NaAgO (I4/mmm) was studied in PBE, where its crystal density equals 4.55 g/cm³, its E_hull (compound itself excluded from the hull) equals -38 meV atom⁻¹ and its cohesion energy equals 3.06 eV per atom.
KY(SO4)2 (P-3m1) was studied in HSE06, where its net magnetic moment μ equals 0.0 Bohr magnetons per atom.
Ru2TlGe2 (I4/mmm) was studied in r2SCAN, where its net magnetic moment μ equals 0.0 Bohr magnetons per atom.
TaMoO4 (P-1) was studied in r2SCAN, where its volume equals 12 Å³ per atom.
K2NiF4-type rubidium tetrafluorozincate was studied in HSEsol, where its computed E_g (direct) equals 7.95 eV, its crystal density equals 4.54 g/cm³ and its E_hull (compound itself excluded from the hull) equals -11 meV atom⁻¹.
Within r2SCAN+rVV10, NaLaYb2O4 (I4/mmm) is found to have a computed band gap of 0.0 eV.
Within r2SCAN+rVV10, Cs2HgGeO4 (C2) is found to have a G of 16 GPa and a modulus of elasticity of 43 GPa.
Within HSE06, TlYS2 (P-3m1) is found to have a computed E_g (direct) of 3.05 eV.
KCrTe2 (P-3m1) was studied in r2SCAN+rVV10 (remark: the magnetic order is undecided), where its net magnetic moment μ equals 0.0 Bohr magnetons per atom.
KSnAs (P6_3mc) was studied in PBE, where its volume equals 33 Å³ per atom. Experiment gives it a volume of 31.13 Å³/atom (diffraction).
Within r2SCAN, RuO2 (P42/mnm) (no spin) is found to have a formation energy per atom of -1.2 eV per atom. Measurements on RuO2 (P42/mnm) find a formation enthalpy of -72.8 kcal/mol (298 K).
Nb2Rh6B (P6_3mc) was studied in r2SCAN, where its net magnetic moment μ equals 0.0 Bohr magnetons per atom.